Computed values

calcium vanadium oxide Ca5V3O13 (space group P63/m, #176), species: O2, start: crystal by r2SCAN+U (remark: the crystal is unstable) → energy cost of O2 loss 0.22 eV per molecule
intermetallic Sc2Co3Al9 (space group C2/c, #15) by the RPA on formation and cohesion (on r2SCAN's orbitals) → RPA cohesive energy 4.08 eV per atom
Mg5TeSe4 (space group I4/mmm) by r²SCAN → bulk modulus K 61 GPa
cesium bismuth oxide Cs4Bi2O5 (space group P-1, #2), (010)-oriented surface by r2SCAN+rVV10 (remark: perhaps lowered by a distortion) → specific surface energy 0.28 J m-2
lead(II) oxide (space group Aem2, #39) by r2SCAN+rVV10 → calculated energy band gap 2.24 eV [expt.: PbO (P4/nmm): band gap 1.94 eV (300 K, optical absorption)]
NaCa3AlAs2Se2 (space group C2/c, #15) by r2SCAN+rVV10 → magnetization M 0.00 μ_B/atom
strontium tin telluride Sr3SnTe4 (space group R3m, #160) by r2SCAN+rVV10 → average volume per atom 36.5 Å³ per atom
CsGaC9Te2 (space group C2/m, #12) by r2SCAN+rVV10 → formation energy -0.24 eV per atom